First-principles data

Sr2CdMoO6 (I4/m, #87) by GGA-PBEsol -> mean atomic volume 13.4 Å^3/atom
Cd2HgSe2Te (Cm, #8) by MACE-MPA-0 (machine-learned potential) -> mean atomic volume 32.5 Å^3/atom
KScZr2O6 (Imm2, #44) by r2SCAN-L -> mean atomic volume 13.0 Å^3/atom
CsSbSe2 (R3m, #160) by PET-OMat-S (machine-learned potential) -> mean atomic volume 33.7 Å^3/atom [lab value: CsSbSe2 (P21/c): volume = 35.65 Å³/atom (diffraction)]